DFT results

As measured, TiPd3 (Pm-3m) has a volume of 13.94 Å³/atom (diffraction). Within MEAM (force field), L12 TiPd3 is found to have an average volume per atom of 14.9 Å³/atom.

Within BEEF-vdW, Ca2Au2Cd3 (C2/m) is found to have an average volume per atom of 25.1 Å³/atom.

When S (Fddd) is measured, the volume is 25.76 Å³/atom (298 K, diffraction). Within LDA, sulphur (R-3m) is found to have an average volume per atom of 19.1 Å³/atom.

Within r2SCAN+rVV10, SnMo3S2Te6 (P3m1) is found to have an average volume per atom of 24.6 Å³/atom.

Within PBEsol, Ag2CdGeTe3S (Cm) (Cm order with 50% unlike pairs) is found to have an average volume per atom of 28.7 Å³/atom.

Within r2SCAN, Ta5Mn4Ir (P4/mmm) (-1.2% uniaxial strain along [110]) is found to have an average volume per atom of 14.5 Å³/atom.

BeZnSeTe (P2221) was studied in PET-OMAD-S (machine-learned potential), where its average volume per atom equals 22.2 Å³/atom.

Within r2SCAN, Ti5TaRu6 (Cmmm) is found to have an average volume per atom of 14.7 Å³/atom.